Computed values

When a (100) slab of nickel monosilicide (about 8 Å thick) is calculated with DFT (PBE), the electron work function is 4.89 eV. We ran DFT (LDA) on the (010) surface plane of FeB-type titanium monosilicide (7.2 Å film) and found that its electron work function is 4.20 eV. We ran DFT (PBE) on the (10-10) surface plane of rhombohedral Y2CO (R-3m) (5.0 Å film) and found that its electron work function is 2.71 eV. We ran BLYP on the (001) surface of PdNi5Al6 (C2/m) (6.1 Å film) and found that its electron work function is 4.08 eV. We ran DFT (r2SCAN) on the (110) surface plane of tetragonal V2MnFe (P4/mmm) (8.0 Å film) (remark: doubtful) and found that its electron work function is 4.65 eV. We ran AM05 on a (100) slab of MgZn (about 8 Å thick ({11-20} on the underlying hexagonal axes), with Al for the outermost Mg) and found that its electron work function is 4.07 eV. We ran DFT (PBEsol) on the (111) surface plane of palladium (11.2 Å film) and found that its electron work function is 5.37 eV. In experiments on the (111) surface of Pd (Fm-3m), the work function is 5.55 eV ((111) face). We ran DFT (r2SCAN) on the (11-20) surface plane of rhombohedral Pb4SnTe5 (R-3m) (6.8 Å film) (remark: doubtful) and found that its electron work function is 4.29 eV. We ran DFT (PBEsol) on the (100) surface plane of tetragonal LaCu2Si2 (I4/mmm) (8.2 Å film) and found that its electron work function is 3.93 eV. When the (001) surface plane of cubic RhSn (P2_13) (10.3 Å film) is calculated with DFT (PBE), the electron work function is 4.38 eV. We ran DFT (PBEsol) on a neutral P-on-Ti antisite in a sheet of TiPBr (36-atom cell) (remark: doubtful) and found that its electron work function is 4.59 eV. We ran DFT (PBEsol) on a 2D sheet of Ta4Se5S3 and found that its electron work function is 5.59 eV.